With MACE-MPA-0 (machine-learned potential), we obtain for MoTiN2 (P-6m2) a formation energy of -0.97 eV/atom.
Calculations on monoclinic zirconia (at a pressure of 12 GPa) with GGA-PBEsol yield a calculated band gap of 4.18 eV. Measurements on ZrO2 (P21/c) at ambient pressure find a band gap of 5.5 eV.
With GGA-PBEsol, we obtain for ordered In0.5Al0.5N (P3m1) (-3.6% biaxial strain parallel to (10-10)) a shear modulus (Hill average) of 70.43 GPa, a Young's modulus (Hill average) of 188.3 GPa, an energy relative to the unstrained cell of 33.89 meV/atom, a mean in-plane stress, positive in tension of -11.82 GPa and a Poisson's ratio (Hill average) of 0.337.
With B3LYP, we obtain for stishovite (silica) (P4_2/mnm) (at a pressure of 2 GPa) a calculated smallest direct gap of 7.951 eV. Experiment gives SiO2 (P42/mnm) at ambient pressure an optical gap of 8.75 eV (single crystal, 290 K, optical absorption threshold).
Calculations on BaPbW2O8 (I-4) with rSCAN yield an electron effective mass of 1.16 m_e.
Calculations on tetragonal AuCsCl3 perovskite (I4/mmm) with GGA-PBEsol yield a bulk modulus of 17 GPa.
Calculations on CaAuAs (F-43m) with DFT-LDA (remark: without LO-TO splitting) yield a highest zone-center phonon of 218 cm-1.
Calculations on NbZrC2 (P4/mmm) with GGA-PBEsol yield a calculated band gap of 0.00 eV.